(011) anticotunnite Li₂O surface by DFT (r2SCAN) -> surface formation energy 0.83 J m⁻²
Lu2V2O7 (space group C2/m) by hybrid DFT (HSE06) -> calculated smallest valence-to-conduction band separation at the same k-point 1.43 eV, density ρ 6.15 g/cm³, energy relative to competing phases 77 meV per atom
cubic LiLa₁₂Co₆ (space group Im3̄) by DFT (r2SCAN) -> total magnetic moment per atom 0.03 μB per atom
(101̄0) hexagonal Na₂OsO₄ surface (space group P6̄2m) by r2SCAN+rVV10 -> IP 5.14 eV
tetragonal SrIr₄B₄ (space group P4₂/n) by DFT-PBEsol -> modulus of rigidity 88 GPa, elastic modulus (E) 234 GPa
rhombohedral MgGeF₆ (space group R3̄) by DFT (r2SCAN) -> incompressibility 31 GPa
monoclinic Cs₂PaF₇ (space group C2/c) by DFT (r2SCAN) -> modulus of rigidity 14 GPa, elastic modulus (E) 36 GPa
tetragonal MnPd₃Zn₁₂ (space group P4/mmm) by DFT-PBEsol -> average volume per atom 13.5 Å³ per atom
α-Cu₃V₂O₈ by r2SCAN+U+rVV10 -> spin-spiral stabilization energy relative to the most stable collinear configuration 0.0 meV per magnetic atom, deviation from collinearity of the nearest mutually rotated spins in the spin spiral 0.00 deg, twist rate of the spin spiral 0 ° per nm
(100) tetragonal Ti₂NbZn surface (space group I4/mmm) by DFT (r2SCAN) -> vacuum work function 3.91 eV
(107) tetragonal YSi₂ surface by DFT (r2SCAN) -> surface formation energy 0.60 J m⁻²
(211) tetragonal Ti₃Si₂ surface (space group P4/mbm) by DFT (r2SCAN) -> surface formation energy 2.12 J m⁻²
tetragonal Al₂TeSe₂ (space group I4₁md) by DD-r2SCANH with spin-orbit coupling -> calculated bandgap 3.85 eV
trigonal HfZr₂Rh₃ (space group P3̄m1) by DFT (r2SCAN) -> average volume per atom 17.5 Å³ per atom
(211) cubic ordered Ge₀.₁₂₅Si₀.₈₇₅ surface (space group P4̄3m) by r2SCAN+rVV10 -> surface formation energy 1.67 J m⁻²
(213) tetragonal MnFe₇ surface (space group I4/mmm) by DFT (r2SCAN) -> surface formation energy 2.43 J m⁻²
triclinic SeS₇ (space group P1̄) by diffusion Monte Carlo on cohesion (with LDA's fixed nodes, against r2SCAN+rVV10) -> DMC correction to the cohesive energy -0.17 eV/atom
(110) marcasite-type RuP₂ surface (space group Pnnm) by DFT (r2SCAN) -> surface formation energy 2.01 J m⁻²
(213̄1) rhombohedral FeCo₆ surface (space group R3̄) by DFT (r2SCAN) -> vacuum work function 5.07 eV
(100) orthorhombic KSc₂F₇ surface (space group Cmmm) by DFT (r2SCAN) -> surface formation energy 0.38 J m⁻²
cubic Ni₂ZnGe (space group Fm3̄m) by r2SCAN with spin-orbit coupling -> E_inv (r2SCAN, negative for inverted bands) -2.70 eV
sulphotsumoite (Bi₃Te₂S), (0001) face by r2SCAN+rVV10 -> vacuum work function 4.51 eV
rhombohedral Ba₃Y₄O₉ (space group R32) by hybrid DFT (HSE06) -> calculated smallest valence-to-conduction band separation at the same k-point 4.82 eV [lab value: Ba3Y4O9 (R3): band gap 5.59 eV (powder, diffuse reflectance)]
Sr2TeF2 (space group I4/mmm) by G₀W₀@r2SCAN -> calculated difference between the direct and fundamental G0W0 band gaps without excitonic effects 0.39 eV